boron phosphide [No. 42] by r²SCAN+rVV10 -> mean atomic volume 16.7 Å³ per atom [expt.: BP (F-43m): volume 11.77 Å³/atom (diffraction)]
SnO2 [Fd-3m] by PBE -> mean atomic volume 29.5 Å³ per atom [expt.: SnO2 (P42/mnm): volume 11.92 Å³/atom (diffraction)]
CsCl-type cobalt monosilicide [No. 221], +3.6% biaxial strain in the (111) plane, other dimensions held by PET-OMat-S (machine-learned potential) -> energy difference ΔE with respect to the unstrained lattice 35.51 meV/atom, average in-plane normal stress (+ tensile, − compressive) 13.45 GPa
manganese gallium selenide [No. 121] by PBEsol -> maximum site-projected spin moment 4.065 Bohr magnetons [expt.: MnGa2Se4 (I-4): ordered moment 4.8 μB (for Mn, neutron powder diffraction at 4.2 and 3 K)]
AuAgBr₂ [No. 156] by PBEsol (remark: doubtful: the gap is so narrow that the bands may be crossed or inverted) -> calculated smallest direct gap 0.133 eV
Zr₂MgO₅ [No. 63] by PBE -> calculated E_gap 4.34 eV
In₂TeSe, 2D form by r2SCAN -> a 4.189 Å, average nearest-neighbour interatomic distance 2.750 Å, vertical distance between the top and bottom atoms 5.428 Å
ZnHgS₂ [No. 186] by Stillinger-Weber (force field) -> mean atomic volume 22.3 Å³ per atom
AlGa₃O₆ [No. 8], +2% uniaxial strain along [010], other dimensions held by PBEsol (remark: doubtful) -> hole effective mass mh* harmonically averaged over directions 3.711 m_0
Ru₂LaNaO₆ [No. 44] by r2SCAN -> mean atomic volume 11.7 Å³ per atom
Re₃B [No. 63], -1.6% uniaxial strain along [100] by PBE -> calculated E_gap 0.00 eV [expt.: unstrained Re3B (Cmcm): band gap 0 eV (a metal, no gap)]
CdSnSe₂ [No. 166] by MACE-MPA-0 (machine-learned potential) -> mean atomic volume 25.8 Å³ per atom
SnHfO4 [Cmmm] by GW (G0W0@PBE) -> calculated smallest direct gap 3.979 eV
TiPt3S4Se4 [P2/m] by rVV10 -> enthalpy of formation -0.55 eV/atom
zirconium germanate [No. 125] by LDA (remark: doubtful: it includes the strain energy of another functional's geometry) -> enthalpy of formation -2.92 eV/atom
Mo₃Ag [No. 65] by PBE -> density 10.11 g/cm^3, average nearest-neighbour interatomic distance 2.715 Å, a 3.202 Å, cell length b 4.410 Å, c lattice constant 9.203 Å, average distance from the Ag site to its 8 nearest neighbors 2.810 Å
RuCo₂PdGe₂ [No. 187], at 5 GPa by PBE -> volume change -2.955 %
TiHfSr₂O₆ [No. 83] by SevenNet-0 (machine-learned potential) (remark: without LO-TO splitting) -> ω_max(Γ) 765 cm^-1
CoBiO₂S [No. 25], at 3 GPa by rev-vdW-DF2 -> maximum site-projected spin moment 1.663 Bohr magnetons
LuY₃La₂O₉ [No. 8] by PBE -> conduction-band effective mass 1.15 m_0
Al₆P₅As [No. 156] by PBEsol -> calculated smallest direct gap 2.125 eV
NiPdCoFe₃ [No. 38], +0.75% uniaxial strain along [001] by PBEsol -> a 3.556 Å, cell length b 3.626 Å, c lattice constant 10.83 Å, density 9.312 g/cm^3, average nearest-neighbour interatomic distance 2.486 Å, shortest Pd–neighbor distance in the first coordination shell 2.540 Å
WSTe [No. 164], -2.25% biaxial strain in the (0001) plane by PBE+D3(BJ) -> mean atomic volume 19.9 Å³ per atom
AgSbSeTe [No. 156], +2% biaxial strain in the (0001) plane by PBE -> softest optical mode frequency at q = 0 (negative if unstable) 32.63 cm^-1
Hf₂BiKO₆ [No. 25], +1.5% uniaxial strain along [100] by PBEsol -> mean atomic volume 14.0 Å³ per atom
zinc-blende ZnS [F-43m], +1% uniaxial strain along [111] by PBEsol -> calculated E_gap 2.04 eV [expt.: unstrained ZnS (cubic, F-43m): band gap 3.8 eV (single crystal)]
Ni₈CoFe₂Mn [No. 12], +1% uniaxial strain along [100] by RPBE -> density of states within about 0.4 eV of the Fermi energy 0.822 states/eV per atom, spin polarization around the Fermi energy -43.73 %, maximum site-projected spin moment 3.163 Bohr magnetons
PtTaS₄, 2D form, +4.5% biaxial strain in its plane by RPBE+SOC -> calculated E_gap 0.00 eV
ReNbS₄, 2D form, +2.4% biaxial strain in its plane by HSE06@PBE -> calculated smallest direct gap 1.794 eV
NbZrN₂ [No. 187] by r2SCAN -> density of states within about 0.2 eV of the Fermi energy 0.376 states/eV per atom, Fermi-surface average of vF 4.267 10⁵ m/s
ZnMgPI [No. 156] by GW (G0W0@PBE) -> calculated E_gap 1.96 eV
In₂ClBr, 2D form by HSE06@PBE (remark: doubtful) -> electron affinity χ 2.35 eV